DFT results

Crystal  Space group  System  lab value  Theory  Remark  Result
AgCo2AlTe4  #121  -  -  MACE-MPA-0 (machine-learned potential)  not the ground state  E_form -0.1 eV per atom
CoRuAgCu  #25  -  -  r²SCAN  -  near-Fermi-level density of states (DOS, window half-width ≈ 0.2 eV) 0.659 states/eV per atom; ⟨vF⟩ 4.274 10⁵ m/s; degree of spin polarisation around EF -18.88 %; Hill shear modulus 55.78 GPa; Young's modulus (Voigt–Reuss–Hill average) 150.5 GPa; largest on-site spin moment 2.023 Bohr magnetons
HgTe  #194  at 2 GPa  HgTe (F-43m) at ambient pressure: volume = 33.70 Å³/atom (diffraction)  HSE  doubtful: it relaxed to a cell whose proportions differ from the given one's by over 8%  volume per atom 34 Å³ per atom
Au2InSn  #166  -  -  LDA  -  computed VBM–CBM gap 0.0 eV